DFT results

IrRuSi4 (P4/mmm, #123) was studied in PET-OMat-S (machine-learned potential) (remark: doubtful: it relaxed to a cell whose proportions differ from the given one's by over 8%), where its volume equals 16 Å³/atom.
Li2CuO2 (C2/c) (-1% uniaxial strain along [100]) was studied in SevenNet-0 (machine-learned potential), where its volume equals 11 Å³/atom. Experiment gives unstrained Li2CuO2 (Immm) a volume of 9.80 Å³/atom (diffraction).
S8TaW3 (Pmm2, #25) ((010)-plane biaxial strain: -1%) was studied in GFN1-xTB (tight binding), where its volume equals 17 Å³/atom.
Within BKS (force field), quartz (O2Si) (P3_221, #154) ((0001)-plane biaxial strain: -2%) is found to have a volume of 12 Å³/atom. Experiment gives unstrained O2Si (P3221) a volume of 12.54 Å³/atom (diffraction).
Within LDA, C3HfTa2 (Immm, #71) ((001)-plane biaxial strain: -0.5%) is found to have a volume of 11 Å³/atom.
AgGaSSe (I2_12_12_1, #24) was studied in PBE, where its volume equals 24 Å³/atom.
Within r2SCAN, GeSi2 (P-3m1, #164) ((0001)-plane biaxial strain: +2%) is found to have a volume of 22 Å³/atom.
Mg2GeSiO6 (R3) was studied in MACE-MPA-0 (machine-learned potential), where its volume equals 10 Å³/atom.